When PSi2Ti6 (P-62m) is calculated with MS-PBEl, the volume is 15 Å³/atom.
We ran PET-OMat-S (machine-learned potential) on Mn2NiPt9 (P-3m1) (+0.8% biaxial strain in the (0001) plane) and found that its volume is 15 Å³/atom.
When white P (P-1) is calculated with r²SCAN+D3(BJ), the volume is 26 Å³/atom. Experiment gives P (P-1) a volume of 26.47 Å³/atom (158 K, diffraction).
We ran PET-OMat-S+D3(BJ) (machine-learned potential) on ordered CuGaSe1.5S0.5 (C2) (at a pressure of 3 GPa) and found that its volume is 20 Å³/atom.
We ran PBEsol on AlO6ScY2 (C2/m) and found that its volume is 11 Å³/atom.
We ran SCAN on K2Te (Fm-3m) (+4.5% uniaxial strain along [001]) and found that its volume is 46 Å³/atom. In the lab, unstrained K2Te (Fm-3m) shows a volume of 45.15 Å³/atom (diffraction).
When Al2Au2CuSc2Zn (P-4m2) is calculated with PBEsol, the volume is 16 Å³/atom.
We ran PET-MAD-S 1.6 (machine-learned potential) on ordered Rb0.5Li2.5H2At (C222) and found that its volume is 19 Å³/atom.